We ran DFT (PBEsol) on cubic spinel ZnIn2O4 and found that its computed VBM–CBM gap is 1.2 eV.

We ran DFT (PBE) on a 2D sheet of SnGeSe4 and found that its cell parameter a is 3.749 Å, its lattice constant b is 6.501 Å and its geometric thickness (center to center of the outermost atoms) is 3.139 Å.

When a neutral Se vacancy (site 1 of 4) in GeSb2Se4 (R3m) (28-atom cell) is calculated with rVV10, the average outward breathing displacement of the defect's nearest neighbours is 0.200 Å and the maximum displacement of a host atom from its unrelaxed position is 0.411 Å.

We ran PBE+D3(BJ) on the (110) surface of LiSi2N3 (Cmc21) (9.1 Å film) and found that its computed Eg^dir is 3.904 eV.

When the (010) surface of Ba3P4 (Fdd2) (9.2 Å film) is calculated with PBE+D4, the valence band maximum below the vacuum level is 2.7 eV.

We ran HSE06@PBE on the (010) surface of InGa3P2As2 (Cm) (4.0 Å film) and found that its computed VBM–CBM gap is 2.3 eV.

We ran MACE-MPA-0 (machine-learned potential) on monoclinic Au3CuSn4 (No. 12) and found that its Voigt–Reuss–Hill shear modulus is 17.32 GPa, its E_Hill is 48.15 GPa, its Poisson's ratio (Hill) is 0.390, its speed of sound (longitudinal, polycrystalline) is 3.050 km/s, its transverse elastic wave velocity in the polycrystal is 1.297 km/s and its θD from elastic constants is 154.0 K.

We ran DFT (PBE) on the (11-20) surface of CdBeSeTe (P3m1) (6.2 Å film) and found that its electron affinity is 3.7 eV.

When the (10-10) surface of Ti (P6/mmm) (16.7 Å film) is calculated with DFT (LDA), the workfunction is 3.9 eV. In the lab, Ti (hcp, P63/mmc) shows a work function of 4.33 eV.

When a V_S^× center in rhombohedral RbYS2 (No. 166) (28-atom supercell, referenced to the pure elements) is calculated with DFT (PBEsol) (remark: doubtful: it includes the strain energy of another functional's geometry), the formation enthalpy is 4.7 eV.

When a V_Ag^× center (site 2 of 8) in monoclinic AuAg2 (No. 8) (supercell of 36 atoms) is calculated with DFT (PBEsol) (remark: doubtful), the DOS within ~0.4 eV of EF is 0.254 states/eV per atom.

When a thin film exposing the (111) face of Mg2Si (≈15-Å-thick layer) is calculated with AM05, the electron affinity is 2.8 eV.

We ran GFN1-xTB (tight binding) on Ta substituting for Mo (site 1 of 3) in WMo3Se8 (Pmm2) (1 in 6) and found that its computed widest gap in the density of states around EF is 0.971 eV and its computed E_LUMO − E_HOMO is 0.000 eV.

We ran DFT (LDA) on a 2D sheet of monoclinic Sn3S2Se4 (No. 8) (number of layers: 1) and found that its computed VBM–CBM gap is 0.7 eV.

We ran DFT (PBE) on the (010) surface of orthorhombic ScMnNi2P2 (No. 26) (film thickness 20.6 Å) (remark: doubtful: it includes the strain energy of another functional's geometry) and found that its surface energy γ is 1.8 J/m^2.

When a V_N^× center (site 2 of 8) in triclinic Zn4Si3GeN8 (No. 1) (32-atom supercell, referenced to the pure elements) is calculated with DFT (LDA) (remark: doubtful: it includes the strain energy of another functional's geometry), the formation enthalpy is 5.0 eV.

We ran DFT (PBE) on the (001) surface of fcc In (film thickness 7.2 Å) and found that its workfunction is 4.0 eV. Experimentally, In (phase not stated) has a work function of 4.12 eV (polycrystal or average over low-index faces).

When In substituting for Ge in BaLiAgGeSe4 (I-4) (1 in 4) is calculated with DFT (r2SCAN), the cell parameter a is 7.109 Å, the c is 8.409 Å, the mean distance between the dopant and its 4 nearest neighbours is 2.565 Å and the ΔV_atom/V_atom is 0.880 %.

When the (100) surface of monoclinic Ag3In (No. 12) (film thickness 5.0 Å) is calculated with optB88-vdW, the computed VBM–CBM gap is 0.0 eV.

We ran r2SCAN+rVV10 on the (001) surface of wulfenite (PbMoO4) (I41/a) (6.2 Å film) and found that its surface energy γ is 0.4 J/m^2.

When a Ge_Si center (next to 4 Co and 6 Ni) in orthorhombic CoNi3Si2 (No. 26) (1 of 8 replaced) is calculated with DFT (LDA) (remark: doubtful: it includes the strain energy of another functional's geometry), the substitution energy E_sub is 0.9 eV.

When alpha-TiNBr (No. 59) is calculated with PBE+D3(BJ), the cell parameter a is 3.350 Å, the lattice constant b is 3.927 Å, the c is 8.243 Å, the volumetric mass density is 4.343 g cm⁻³, the average nearest-neighbour interatomic distance is 2.200 Å and the mean spacing of neighbouring layers is 8.243 Å. In the lab, it shows a = 3.927, b = 3.349, c = 8.332 Å (on the paper's own axes).

When the (110) surface of cubic FeAl (No. 221) (film thickness 6.0 Å) is calculated with DFT (PBE), the workfunction is 4.5 eV.

We ran PBE0+D3(BJ)-ATM on a N_O center (next to 2 Si) in orthorhombic TiSi2O6 (No. 21) (doped with 4.17% nitrogen) (remark: doubtful) and found that its computed widest gap in the density of states around EF is 3.397 eV.

We ran DFT (PBEsol) on CuAl2O4 (Fd-3m) and found that its E_form is -2.3 eV per atom. Measurements on it find a formation enthalpy of -1824 kJ/mol (powder, DSC of the reaction with CO).

We ran DFT (r2SCAN) on the (11-20) surface of trigonal ScCu2GaO4 (No. 164) (film thickness 4.6 Å) and found that its valence band maximum below the vacuum level is 4.3 eV.

We ran vdW-DF-cx on a V_Cl^× center in tetragonal K2PdCl4 (No. 123) (28-atom supercell at +0.75% (001) epitaxial strain) and found that its total magnetic moment per cell is 1 μB and its largest local spin magnetic moment μ_spin is 0.655 μB.

We ran HSE06@PBE on a Sb_Al^× center in zinc blende AlSb (supercell of 32 atoms) and found that its computed widest gap in the density of states around EF is 0.674 eV and its computed E_LUMO − E_HOMO is 0.674 eV. Experiment gives undoped AlSb (cubic, F-43m) a band gap of 1.62 eV (298 K).

We ran DFT (r2SCAN) on Zr2CN (C2/m) and found that its DOS within ~0.4 eV of EF is 0.264 states/eV per atom.

We ran DFT (PBEsol) on orthorhombic W2C and found that its cell volume per atom is 12 Å³ per atom.

We ran PBE+D3 on orthorhombic MgCdTeSe (No. 24) and found that its cell volume per atom is 31 Å³ per atom.

We ran DFT (PBEsol) on a (001) film of WGeSi (about 12 Å thick ({110} on the underlying tetragonal axes), with Ta for the outermost Ge) and found that its DOS within ~0.2 eV of EF is 0.447 states/eV per atom.